When WCr₃ intermetallic in P4/mmm, no. 123 is calculated with r²SCAN, the permittivity at 633 nm (ε1) is 16 and the permittivity at 633 nm (ε2) is 36.
When Y-211 (Y211) is calculated with HSE, the sizes of the largest moments within atomic spheres (Cu) is 0.71 μB. In the lab, it shows an ordered moment of 0.55 μB (orthorhombic Pnma, for Cu, neutron diffraction).
We ran r²SCAN on RuRh2IrGa4 in R-3m and found that its field gradient Vzz (Ru) is -1.31 ×10²¹ V/m², its field gradient's asymmetry (Ru) is 0.00, its quadrupole coupling size (Ru) is 14.6 MHz, its highest NQR line (Ru) is 4.37 MHz and its field gradient Vzz (Rh) is -0.01 ×10²¹ V/m².
When C49 hafnium disilicide in Cmcm, no. 63 is calculated with r²SCAN, the elastic constant (C11) is 258 GPa, the elastic constant (C12) is 78.4 GPa, the elastic constant (C13) is 97.4 GPa, the elastic constant (C22) is 190 GPa, the elastic constant (C23) is 74.4 GPa and the elastic constant (C33) is 301 GPa.
When CaNiIn₂ intermetallic in Cmcm, no. 63 is calculated with r²SCAN, the states at the Fermi level per eV per atom of its element (Ca 3d) is 0.31, the states at the Fermi level per eV per atom of its element (Ni 3d) is 0.45, the states at the Fermi level per eV per atom of its element (In 5s) is 0.051 and the states at the Fermi level per eV per atom of its element (In 5p) is 0.41.
We ran r2SCAN+rVV10 on Li₂Pb₂NpO₆ (lithium lead neptunium oxide) in P-3, no. 147 and found that its magnetic moment is 0.09 μB per atom.
When YbZn₂Sb₂ (ytterbium zinc antimonide) in P-3m1, no. 164 is calculated with r2SCAN+rVV10, the elastic constant (C11) is 94.3 GPa, the elastic constant (C12) is 45.5 GPa, the elastic constant (C13) is 34.6 GPa, the elastic constant (C33) is 83.1 GPa, the elastic constant (C44) is 14.4 GPa and the elastic constant (C14) is 3.8 GPa.
We ran r²SCAN on ZrTaFeRu intermetallic in P4mm, no. 99 and found that its colour CIELAB (L*) is 78, its colour CIELAB (a*) is 0.00, its colour CIELAB (b*) is 2 and its colour CIELAB (C*) is 2.
We ran HSE on Zn₃Fe₄Mo₆O₂₄ (zinc iron molybdenum oxide) in P-1, no. 2 and found that its sizes of the largest moments within atomic spheres (Fe) is 3.44 μB and its sizes of the largest moments within atomic spheres (Mo) is 0.38 μB.
When Sr2SnSeS3 in Ama2 is calculated with r2SCAN+rVV10, the electron mass (along c) is 0.46 m_e, the electron mass (along b) is 0.54 m_e and the electron mass (along a) is 0.57 m_e.
We ran HSE on double perovskite He₂CaZrF₆ and found that its calculated band gap is 9.25 eV.
When MgAg₅ intermetallic in Cmmm, no. 65 is calculated with r²SCAN, the plasma frequency is 8.18 eV, the rms Fermi velocity is 13.0 ×10⁵ m/s, the resistivity times mean free path is 9.81 ×10⁻¹⁶ Ω m², the lowest plasma frequency is 7.99 eV, the highest plasma frequency is 8.31 eV and the resistivity times mean free path along best axis is 9.52 ×10⁻¹⁶ Ω m².
We ran HSE on Ca₃MnI₈ (calcium manganese iodide) in R-3m, no. 166 and found that its calculated band gap is 3.91 eV.
When Rb₂MnU₃O₁₂ (rubidium manganese uranium oxide) in R-3m, no. 166 is calculated with r2SCAN+U, the nearest neighbours (Mn–O) is 1.89 Å, the nearest neighbours (U–O) is 1.99 Å and the nearest neighbours (Rb–O) is 3.29 Å.
When AgMoF₆ (silver molybdenum fluoride) in P-1, no. 2 is calculated with r2SCAN+U, the elastic constant (C11) is 20.7 GPa, the elastic constant (C12) is 8.4 GPa, the elastic constant (C13) is 11.4 GPa, the elastic constant (C22) is 19.0 GPa, the elastic constant (C23) is 13.0 GPa and the elastic constant (C33) is 20.3 GPa.
We ran r²SCAN on NdMg₂Ni₉ intermetallic in R-3m, no. 166 and found that its states at the Fermi level per eV per atom of its element (Nd 5d) is 0.30 and its states at the Fermi level per eV per atom of its element (Ni 3d) is 0.71.
When BaBiTaO₆ (barium bismuth tantalum oxide) in P-31c, no. 163 is calculated with r²SCAN, the shear modulus is 33.4 GPa, the Young's modulus is 88.4 GPa, the Poisson ratio is 0.32, the density is 6.92 g/cm³, the hydrostatic bulk modulus is 72.7 GPa and the universal anisotropy index is 1.5.
We ran r2SCAN+U on AgCu(SeO₄)₂ in P-1, no. 2 and found that its nearest neighbours (Se–O) is 1.64 Å, its nearest neighbours (Cu–O) is 1.93 Å and its nearest neighbours (Ag–O) is 2.15 Å.
When MnCu4In in P63mc is calculated with r²SCAN, the quadrupole coupling size (In) is 51.1 MHz and the highest NQR line (In) is 8.51 MHz.
We ran HSE on Ca₂FeRhO₆ (calcium iron rhodium oxide) in P2₁/c, no. 14 and found that its sizes of the largest moments within atomic spheres (Fe) is 3.93 μB, its sizes of the largest moments within atomic spheres (Rh) is 0.97 μB and its sizes of the largest moments within atomic spheres (O) is 0.26 μB.
When Rb₂Bi(IO₃)₅ in Aem2, no. 39 is calculated with r2SCAN shifted to the HSE06 gap + SOC, the refractive index at 589 nm (along a) is 2.04, the refractive index at 589 nm (along b) is 2.09 and the refractive index at 589 nm (along c) is 2.03.
When Sr4Ti3MoO12 in C2/m is calculated with r2SCAN+U, the Curie Weiss temperature is -48 K.
We ran r²SCAN on Lu2ZnS4 in Pnma and found that its mean Bader charge (Lu) is 2.03 e, its mean Bader charge (Zn) is 0.96 e and its mean Bader charge (S) is -1.25 e.
We ran r2SCAN shifted to the HSE06 gap on InGa7N8 in Cm and found that its refractive index at 589 nm (along b) is 2.36, its refractive index at 589 nm (nearly perpendicular to the ab plane) is 2.36 and its refractive index at 589 nm (at 3° from a) is 2.39.
When La2Rh2Pd4B in P4/mmm is calculated with r²SCAN, the mean Bader charge (La) is 1.49 e, the mean Bader charge (Rh) is -0.54 e, the mean Bader charge (Pd) is -0.47 e and the mean Bader charge (B) is -0.04 e.
When CuFeCr₄S₈ (copper iron chromium sulfide) in F-43m, no. 216 is calculated with r²SCAN, the electrons per atom (filled shells, S 3p) is 4.7 and the band centre from the valence band top (filled shells, S 3p) is -3.51 eV.
We ran r²SCAN on Ba3Ga4Al4 in Immm and found that its elastic constant (C11) is 99.2 GPa, its elastic constant (C12) is 23.7 GPa, its elastic constant (C13) is 30.2 GPa, its elastic constant (C22) is 63.3 GPa, its elastic constant (C23) is 31.1 GPa and its elastic constant (C33) is 86.9 GPa.
We ran r²SCAN on Y8CoIr2 in C2/m and found that its states at Fermi level with spin-orbit coupling is 0.86 per eV per atom and its cohesive energy with spin-orbit coupling is 4.91 eV/atom.
We ran r²SCAN on Pd₂Pt₂Cu intermetallic in R-3m, no. 166 and found that its nearest neighbours (Pt–Cu) is 2.54 Å and its nearest neighbours (Pd–Cu) is 2.66 Å.
When AgTi(SO4)2 in C2/m is calculated with r2SCAN+U, the electrons per atom (filled shells, O 2p) is 4.9 and the band centre from the valence band top (filled shells, O 2p) is -5.04 eV.
We ran HSE on strontium hafnate in Imma, no. 74 and found that its calculated band gap is 5.64 eV. Experiment gives SrHfO3 (cubic perovskite, Pm-3m) a band gap of 6.1 eV.
We ran r²SCAN on Ca3Rh2Si4 in C2/m and found that its permittivity at 633 nm (ε1) is 2.0 and its permittivity at 633 nm (ε2) is 15.